First-principles data

| Crystal | Space group | Case | measured | Theory | Result |
|---|---|---|---|---|---|
| Mn5Fe3As4 | P-42m | - | - | DFT-r2SCAN | density 6.91 g/cm³; energy above competing phases 1 meV/atom; cohesive energy 3.80 eV/atom; states at Fermi level 0.07 per eV per atom |
| tetragonal Ga3Ir4Ni | No. 139 | neutral Ni vacancy (V_Ni) | - | DFT-r2SCAN | change of the net moment by a vacancy -1.28 μB |
| triclinic As7Au4Ge | No. 1 | - | - | DFT-r2SCAN | density 8.56 g/cm³; energy above competing phases 77 meV/atom; cohesive energy 3.12 eV/atom; states at Fermi level 0.44 per eV per atom |
| HfTa3 | Fm-3m | - | - | r2SCAN+rVV10 | bulk modulus 175 GPa |
| rhombohedral Ba5I2O9Ru2 | No. 166 | (0001) slab | - | r2SCAN+rVV10 | surface energy 0.14 J/m2 |
| Ca2BiI | I41/amd | - | - | r2SCAN+rVV10 | density 5.02 g/cm³; cohesive energy 3.47 eV/atom |
| tetragonal GdNaOs3Si3 | No. 129 | - | - | BEEF-vdW | energy of formation -0.47 eV/atom |
| Ca2As2O7 | P-1 | - | - | an optimally tuned hybrid (PBE-based, with a spin-orbit correction) | calculated excess of the least direct gap over the band gap, by the optimally tuned hybrid 0.11 eV |
| hexagonal GaNi3Y2 | No. 194 | (10-12) slab | - | RPBE | adsorption energy of N by RPBE -0.61 eV |
| tetragonal Hg3Re4Ti5 | No. 123 | - | - | r2SCAN+rVV10 | volume 16.6 Å³/atom |
| tetragonal Ga4KPt3 | No. 123 | - | - | r2SCAN+rVV10 | shear modulus 24 GPa; Young's modulus 66 GPa |
| orthorhombic Cu17Mg7O24 | No. 25 | - | - | r2SCAN+U | energy of formation -1.44 eV/atom |
| monoclinic CoFeSn | No. 11 | - | - | DFT-r2SCAN | energy of formation 0.15 eV/atom |
| BiNbO4 | Pnna | - | BiNbO4 (P-1): band gap = 3.36 eV (powder, diffuse reflectance) | DFT-PBEsol | calculated least direct gap 3.05 eV |
| LiYAlPN4 | I-4 | - | - | an estimate of Ce³⁺'s light (PBEsol ΔSCF and a learned potential's force constants) | estimated Stokes shift of Ce³⁺ 0.17 eV; estimated width of each of Ce³⁺'s two emission bands at 300 K 171 meV |
| orthorhombic Au4CuTa5 | No. 65 | - | - | DFT-PBEsol | net moment 0.00 μB/atom |